Relaxed structures from a DFT study of interstitial Au in GeAsSe (Pnna)

They can include metastable forms and reference structures, such as a clean host or a free molecule. Learned potentials proposed many of the starting structures, and made any amorphous part.

A periodic cell (As16AuGe16Se16, charge +2, net moment 1 μB), relaxed in DD-RSH-CAM:
49
Lattice="10.1717 0 0 0 10.1885 0 0 0 11.9088" pbc="T T T"
Au 1.447 6.285 0.214
Se 7.168 1.547 1.289
Se 0.269 8.504 1.292
Se 5.383 8.49 1.281
Se 2.153 1.488 1.365
As 4.666 4.065 1.637
As 8.065 5.783 1.567
As 9.84 4.1 1.666
As 2.959 5.744 2.056
Ge 6.307 10.098 2.749
Ge 1.28 10.057 2.823
Ge 8.626 2.394 2.961
Ge 9.068 7.489 3.003
Ge 3.536 2.4 3.06
Ge 4.118 7.616 3.07
Ge 6.381 4.963 3.178
Ge 1.147 4.888 3.47
As 9.721 0.723 4.375
As 4.692 0.752 4.441
As 7.946 9.189 4.358
As 2.921 9.213 4.462
Se 5.564 6.624 4.641
Se 7.263 3.368 4.652
Se 0.303 6.665 4.731
Se 2.152 3.264 4.806
Se 3.065 6.797 7.091
Se 9.774 3.489 7.228
Se 7.909 6.72 7.235
Se 4.762 3.515 7.28
As 0.42 9.493 7.38
As 2.219 0.989 7.482
As 5.546 9.389 7.531
As 7.265 0.966 7.563
Ge 8.717 5.045 8.627
Ge 3.936 5.242 8.627
Ge 1.609 7.808 8.651
Ge 1.023 2.578 8.908
Ge 6.112 2.586 9.011
Ge 6.625 7.721 8.965
Ge 3.851 0.071 9.102
Ge 8.955 0.064 9.112
As 0.409 6.087 9.869
As 2.137 4.422 10.126
As 7.195 4.305 10.397
As 5.476 6.055 10.351
Se 2.889 8.603 10.477
Se 4.654 1.659 10.637
Se 9.833 1.667 10.609
Se 8.122 8.606 10.572

A periodic cell (As16AuGe16Se16, charge +1), relaxed in DD-RSH-CAM:
49
Lattice="10.1717 0 0 0 10.1885 0 0 0 11.9088" pbc="T T T"
Au 1.334 3.295 0.409
Se 5.528 8.541 1.338
Se 2.582 1.272 1.353
Se 7.266 1.61 1.385
Se 0.445 8.537 1.391
As 4.717 4.211 1.641
As 8.079 5.953 1.615
As 2.954 5.914 1.654
As 9.784 4.248 1.934
Ge 6.397 10.148 2.829
Ge 1.319 10.136 2.88
Ge 4.09 7.633 2.999
Ge 9.189 7.624 3.048
Ge 3.711 2.506 3.088
Ge 8.607 2.494 3.122
Ge 6.378 5.107 3.218
Ge 1.363 5.143 3.382
As 8.05 9.283 4.44
As 4.761 0.804 4.494
As 9.802 0.845 4.464
As 2.988 9.261 4.468
Se 2.179 3.368 4.679
Se 7.19 3.493 4.727
Se 5.497 6.719 4.676
Se 0.402 6.754 4.785
Se 9.733 3.565 7.144
Se 7.894 6.747 7.24
Se 4.738 3.519 7.279
Se 2.984 6.745 7.281
As 0.433 9.371 7.446
As 2.18 0.929 7.462
As 7.208 0.891 7.498
As 5.461 9.339 7.539
Ge 3.901 5.148 8.735
Ge 8.855 5.15 8.655
Ge 0.958 2.59 8.773
Ge 6.155 2.576 8.945
Ge 1.525 7.724 8.88
Ge 8.9 0 9.046
Ge 6.572 7.684 8.97
Ge 3.802 0.071 9.125
As 2.008 4.326 10.131
As 0.334 6.077 10.227
As 7.26 4.273 10.334
As 5.502 5.983 10.386
Se 9.726 1.698 10.467
Se 4.727 1.657 10.597
Se 8.062 8.606 10.571
Se 2.88 8.661 10.585

A periodic cell (As16AuGe16Se16, net moment 1 μB), relaxed in DD-RSH-CAM:
49
Lattice="10.1717 0 0 0 10.1885 0 0 0 11.9088" pbc="T T T"
Au 1.379 3.272 0.419
Se 2.592 1.229 1.364
Se 7.223 1.591 1.389
Se 0.418 8.512 1.407
Se 5.498 8.519 1.387
As 2.915 5.876 1.626
As 4.686 4.189 1.661
As 7.987 6.004 1.659
As 9.717 4.277 1.823
Ge 1.324 10.102 2.896
Ge 6.368 10.142 2.859
Ge 4.025 7.603 3.023
Ge 3.681 2.48 3.092
Ge 8.6 2.521 3.078
Ge 9.154 7.633 3.068
Ge 1.294 5.111 3.315
Ge 6.324 5.106 3.253
As 9.791 0.873 4.443
As 4.732 0.792 4.523
As 2.965 9.236 4.522
As 8.051 9.316 4.46
Se 2.126 3.363 4.653
Se 7.195 3.475 4.724
Se 5.406 6.696 4.727
Se 0.389 6.725 4.767
Se 4.811 3.531 7.23
Se 9.731 3.544 7.166
Se 3.034 6.838 7.195
Se 7.944 6.762 7.25
As 2.18 0.93 7.466
As 7.254 0.901 7.523
As 0.433 9.375 7.461
As 5.506 9.357 7.547
Ge 3.928 5.192 8.649
Ge 8.889 5.155 8.671
Ge 0.988 2.601 8.796
Ge 1.561 7.708 8.845
Ge 6.18 2.601 8.935
Ge 6.609 7.695 8.977
Ge 8.926 0.003 9.091
Ge 3.821 0.079 9.113
As 2.09 4.319 10.139
As 0.397 6.057 10.22
As 7.282 4.297 10.339
As 5.527 5.998 10.347
Se 9.776 1.704 10.499
Se 4.721 1.692 10.574
Se 8.084 8.591 10.6
Se 2.901 8.658 10.562

A periodic cell (As16AuGe16Se16, charge -1), relaxed in DD-RSH-CAM:
49
Lattice="10.1717 0 0 0 10.1885 0 0 0 11.9088" pbc="T T T"
As 4.57 4.355 1.214
Se 7.153 1.515 1.408
Se 1.795 1.693 1.431
As 2.834 6.062 1.404
Se 0.3 8.623 1.421
Se 5.415 8.667 1.361
As 8.065 5.938 1.479
As 9.724 4.149 1.56
Ge 3.824 2.433 2.775
Ge 6.225 5.079 2.896
Ge 3.947 7.645 2.909
Ge 8.574 2.516 3.006
Ge 9.085 7.558 3.019
Ge 1.162 10.181 2.981
Ge 6.267 10.16 2.983
Ge 1.305 5.048 3.059
Se 2.344 3.468 4.436
As 9.625 0.857 4.515
Se 7.068 3.548 4.511
Se 5.383 6.612 4.488
As 2.878 9.213 4.467
As 7.97 9.197 4.468
Se 0.353 6.558 4.607
As 4.62 0.742 4.685
As 5.66 9.462 7.02
Se 9.839 3.632 7.225
Se 3.001 6.605 7.238
As 2.113 0.989 7.344
As 7.376 1.011 7.343
Se 4.766 3.586 7.266
Se 7.921 6.73 7.294
As 0.434 9.355 7.383
Ge 3.985 0.066 8.644
Ge 8.877 5.174 8.738
Ge 6.241 2.591 8.832
Ge 1.513 7.636 8.752
Ge 1.045 2.616 8.856
Ge 3.902 5.103 8.86
Ge 6.444 7.765 8.95
Ge 8.911 10.18 8.991
Se 3.257 8.513 10.182
As 2.092 4.278 10.339
As 0.415 6.071 10.289
Se 4.793 1.498 10.355
As 7.307 4.18 10.365
Se 9.777 1.627 10.458
As 5.581 5.897 10.49
Se 8.148 8.595 10.523
Au 2.443 0.004 11.725

A periodic cell (As16AuGe16Se16, charge -2, net moment 1 μB), relaxed in DD-RSH-CAM:
49
Lattice="10.1717 0 0 0 10.1885 0 0 0 11.9088" pbc="T T T"
As 4.573 4.35 1.205
Se 7.105 1.554 1.388
As 9.686 4.249 1.392
As 8.009 6.024 1.412
As 2.866 6.093 1.363
Se 0.281 8.686 1.421
Se 5.414 8.697 1.362
Se 1.766 1.718 1.452
Ge 3.789 2.458 2.788
Ge 8.662 2.525 2.93
Ge 1.263 5.078 2.94
Ge 6.246 5.09 2.867
Ge 3.95 7.662 2.9
Ge 1.129 0.021 3.034
Ge 6.265 0.013 2.983
Ge 9.05 7.595 2.981
Se 2.274 3.531 4.391
Se 7.135 3.577 4.454
Se 0.324 6.551 4.534
Se 5.364 6.596 4.47
As 2.875 9.215 4.468
As 7.945 9.193 4.472
As 9.59 0.836 4.609
As 4.603 0.755 4.689
As 5.665 9.431 7.021
As 2.139 0.983 7.329
As 7.364 1.004 7.314
Se 4.772 3.623 7.274
Se 9.875 3.637 7.29
Se 2.914 6.604 7.344
Se 8.014 6.674 7.348
As 0.461 9.376 7.253
Ge 3.981 0.021 8.655
Ge 6.239 2.581 8.811
Ge 1.081 2.562 8.882
Ge 3.876 5.093 8.899
Ge 8.934 5.139 8.859
Ge 1.401 7.662 8.881
Ge 6.477 7.728 8.932
Ge 8.94 10.149 8.902
Se 3.276 8.515 10.242
Se 4.816 1.477 10.342
Se 9.785 1.552 10.437
As 7.283 4.137 10.389
As 2.156 4.155 10.409
As 0.465 5.925 10.472
As 5.59 5.892 10.497
Se 8.177 8.586 10.483
Au 2.485 0.033 11.772
